TaWS4 (space group R3m), 2 + 2 superlattice; LDA; atomic volume 17.2 A^3/atom
AlB2-type YB2; r2SCAN; density of states N(E) averaged over approximately EF ± 0.4 eV 0.294 states/eV per atom; modulus of rigidity (Hill average) 157.0 GPa; Hill-averaged Young's modulus 358.8 GPa; C11 367.8 GPa; C12 50.80 GPa; C13 78.17 GPa
CaCo2SiGe (space group I4mm); TM; density of states N(E) averaged over approximately EF ± 0.4 eV 0.490 states/eV per atom
Au3InBi2 (space group I4/mmm); r2SCAN; atomic volume 24.8 A^3/atom
TiPd2Al (space group P63/mmc); optB88-vdW; computed band gap 0.00 eV
Sr2CaIn2Sb4 (space group C2/m); MACE-MPA-0 (machine-learned potential); compression modulus 26 GPa
HfZrNi2Si2Ge2 (space group Pm), 2 + 2 superlattice; PBEsol; formation energy per atom -0.68 eV atom⁻¹
α-TiCr2; HISS; atomic volume 12.8 A^3/atom [measured: TiCr2 (P63/mmc): volume = 14.05 Å³/atom (diffraction)]